1. cubic Na3SbSe4: PET-OMat-S (machine-learned potential) volume per atom 27 Å^3/atom; vs measured: volume = 26.38 Å³/atom (diffraction)
2. orthorhombic PbZr2SnO8 (space group Cmm2): SevenNet-0+D3(BJ) (machine-learned potential) volume per atom 13 Å^3/atom
3. cubic K3Ag (space group Pm-3m): GGA-PBE volume per atom 48 Å^3/atom
4. monoclinic In3Al2GaN6 (space group C2/m): GGA-PBE volume per atom 11 Å^3/atom
5. cubic antiperovskite Ca3GeO (space group Pm-3m): SevenNet-l3i5 (machine-learned potential) volume per atom 21 Å^3/atom; vs measured: volume = 21.14 Å³/atom (diffraction)
6. orthorhombic CoCuAl2 (space group Pmc2_1): SevenNet-0 (machine-learned potential) volume per atom 13 Å^3/atom
7. orthorhombic Ga2AlNP2 (space group Imm2): GGA-PBEsol volume per atom 17 Å^3/atom
8. monoclinic WMoS2Se2 (space group Cm): PET-OMAD-S+D3(BJ) (machine-learned potential) volume per atom 18 Å^3/atom